magnesium carbodiimide (MgCN2) (space group R-3m), +0.75% equibiaxial strain in (0001)
functional: HSE06
lattice constant a: 3.295 Å
lattice constant c: 14.07 Å
density: 2.423 g/cm³
mean distance to the nearest neighbour: 1.469 Å
shortest distance from N to its first shell of neighbours: 1.222 Å
longest distance from N to its first shell of neighbours: 1.222 Å
expt.: unstrained MgCN2 (R-3m): a = 3.273, c = 14.128 Å (powder X-ray diffraction)

RbMoTeO6 (space group P312), -0.5% [0001] uniaxial strain
functional: r2SCAN
lattice constant a: 5.332 Å
lattice constant c: 6.151 Å
density: 4.441 g/cm³
mean distance to the nearest neighbour: 2.061 Å
shortest distance from O to its first shell of neighbours: 1.948 Å
longest distance from O to its first shell of neighbours: 1.976 Å

silver tetraiodocadmate (Ag2CdI4) (space group I-42m)
functional: r2SCAN
lattice constant a: 6.516 Å
lattice constant c: 12.71 Å
density: 5.143 g/cm³
mean distance to the nearest neighbour: 2.829 Å
shortest distance from Ag to its first shell of neighbours: 2.846 Å
longest distance from Ag to its first shell of neighbours: 2.846 Å

indium monoantimonide (InSb) (space group P4_2/mnm)
functional: PBEsol
lattice constant a: 7.968 Å
lattice constant c: 4.624 Å
density: 5.353 g/cm³
mean distance to the nearest neighbour: 2.812 Å
expt.: InSb (cubic, F-43m): density = 5.78 g/cm³

Cs2GeF6 (space group Fm-3m)
functional: r2SCAN
lattice constant a: 8.957 Å
density: 4.182 g/cm³
mean distance to the nearest neighbour: 2.121 Å
expt.: a = 8.99 Å (K2PtCl6 type), density = 4.1 g/cm³ (298 K)

MgAgCu2 (space group I-4m2)
functional: r2SCAN
lattice constant a: 3.861 Å
lattice constant c: 7.762 Å
density: 7.440 g/cm³
mean distance to the nearest neighbour: 2.730 Å

L-Mg2NF
functional: r2SCAN
lattice constant a: 4.161 Å
lattice constant c: 10.04 Å
density: 3.118 g/cm³
mean distance to the nearest neighbour: 2.114 Å
shortest distance from N to its first shell of neighbours: 2.114 Å
longest distance from N to its first shell of neighbours: 2.133 Å
expt.: a = 4.186, c = 10.042 Å (diffraction), density = 3.07 g/cm³ (tetragonal, X-ray density, powder X-ray diffraction)

AuInSb (space group P4/nmm)
functional: r2SCAN
lattice constant a: 4.747 Å
lattice constant c: 6.673 Å
density: 9.575 g/cm³
mean distance to the nearest neighbour: 2.884 Å

Sn3Ge5 (space group P-4m2), -0.75% biaxial strain in the (110) plane
functional: r2SCAN
lattice constant a: 4.251 Å
lattice constant c: 11.97 Å
density: 5.522 g/cm³
mean distance to the nearest neighbour: 2.586 Å
shortest distance from Ge to its first shell of neighbours: 2.517 Å
longest distance from Ge to its first shell of neighbours: 2.631 Å

Si2Se3O (space group C2)
functional: r2SCAN
lattice constant a: 9.996 Å
lattice constant b: 6.016 Å
lattice constant c: 5.461 Å
density: 3.589 g/cm³
mean distance to the nearest neighbour: 1.958 Å
mean distance from Se to its 2 nearest neighbours: 2.279 Å

LaPtSn (space group P-6m2)
functional: r2SCAN
lattice constant a: 4.695 Å
lattice constant c: 3.941 Å
density: 9.990 g/cm³
mean distance to the nearest neighbour: 2.924 Å
shortest distance from Pt to its first shell of neighbours: 2.711 Å
longest distance from Pt to its first shell of neighbours: 2.711 Å

palladium diselenide (PdSe2) (space group P2_1/c), +1% equibiaxial strain in (001)
functional: rVV10
lattice constant a: 4.275 Å
lattice constant b: 5.985 Å
lattice constant c: 6.058 Å
density: 6.380 g/cm³
mean distance to the nearest neighbour: 2.487 Å
shortest distance from Pd to its first shell of neighbours: 2.522 Å
expt.: unstrained PdSe2 (distorted pyrite-type orthorhombic, Pbca): density = 6.77 g/cm³

Hg2STe (space group P-4m2)
functional: r2SCAN
lattice constant a: 4.433 Å
lattice constant c: 6.224 Å
density: 7.613 g/cm³
mean distance to the nearest neighbour: 2.663 Å
shortest distance from Hg to its first shell of neighbours: 2.614 Å
longest distance from Hg to its first shell of neighbours: 2.810 Å

CaPbTe2 (space group R-3m)
functional: r2SCAN
lattice constant a: 4.571 Å
lattice constant c: 22.55 Å
density: 6.133 g/cm³
mean distance to the nearest neighbour: 3.223 Å

Ta2NbAsP2 (space group Amm2), -1% [001] uniaxial strain
functional: r2SCAN
lattice constant a: 3.365 Å
lattice constant b: 10.11 Å
lattice constant c: 5.755 Å
density: 10.04 g/cm³
mean distance to the nearest neighbour: 2.547 Å
shortest distance from P to its first shell of neighbours: 2.533 Å

TaMoSe2Te2 (space group P3m1)
functional: r2SCAN+rVV10
lattice constant a: 3.495 Å
lattice constant c: 13.60 Å
density: 7.963 g/cm³
mean distance to the nearest neighbour: 2.630 Å
shortest distance from Mo to its first shell of neighbours: 2.561 Å
longest distance from Mo to its first shell of neighbours: 2.722 Å